Computed values

1. GeSi3 (Fmm2, No. 42), (100) slab, H-terminated 7.8 Å slab: DFT-PBE E_vac − E_VBM 4.81 eV
2. Ti3Mo4 (C2/m, No. 12): PET-OMat-S (machine-learned potential) lowest optical-branch frequency at the BZ center (negative for an imaginary mode) 82.14 cm^-1
3. Bi2O2S (I4/mmm, No. 139), (100) slab, t_film = 7.6 Å: SCAN E_vac − E_CBM 3.34 eV
4. InGaSSe (R3m, No. 160), isolated sheet, 1L: r2SCAN+D4 (remark: doubtful) E_vac − E_VBM 6.20 eV
5. Ga2AlPAs2 (Imm2, No. 44), (010) slab, t_film = 6.0 Å: DFT-PBE E_vac − E_CBM 4.92 eV
6. Zn3O2S (Imm2, No. 44): MACE-MPA-0 (machine-learned potential) mean atomic volume 14.4 Å^3/atom
7. Si2SnGe (P-4m2, No. 115): PET-OMat-S (machine-learned potential) mean atomic volume 24.9 Å^3/atom
8. MoPt2 (Immm, No. 71), (001) slab, t_film = 12.4 Å: DFT-PBEsol theoretical electronic band gap 0.00 eV
9. wurtzite InP (P63mc), (11-20) surface, 4.2 Å film: DFT-PBE E_vac − E_VBM 5.58 eV; vs expt.: InP (phase not stated): ionisation energy = 5.69 eV (photothreshold)
10. RuNiAl6 (P-6m2, No. 187), silver incorporated on the ruthenium sublattice, 1 out of 4: LAK average DOS within approximately ±0.4 eV of the Fermi level 0.303 states/eV per atom
11. BeZrB (P-6m2), (11-20) surface, 5.1 Å film: DFT-r2SCAN E_vac − EF 3.91 eV
12. SnGe5 (P3m1, No. 156), neutral hydrogen interstitial defect, simulation box of 24 atoms: DFT-PBEsol (remark: doubtful) average DOS within approximately ±0.4 eV of the Fermi level 0.156 states/eV per atom
13. InBP2 (R3m): DFT (LDA) a-axis length 3.605 angstrom, unit-cell parameter c 18.68 angstrom
14. CdZnTe2 (P3m1, No. 156), (11-20) slab, t_film = 6.6 Å: DFT-PBE E_vac − E_CBM 3.43 eV
15. ZrTiTe4 (P2/m): PBE+D3(BJ) a-axis length 6.444 angstrom, cell length b 3.784 angstrom, unit-cell parameter c 6.596 angstrom, ρ 6.705 g/cc, mean NN distance 2.792 angstrom, interaxial angle β in the conventional cell 90.18 degrees; vs expt.: c = 6.55 Å (X-ray diffraction, on the paper's own axes)
16. Ba2FeTaO6 (P4/mmm): PET-OMat-S (machine-learned potential) bulk modulus B0 142 GPa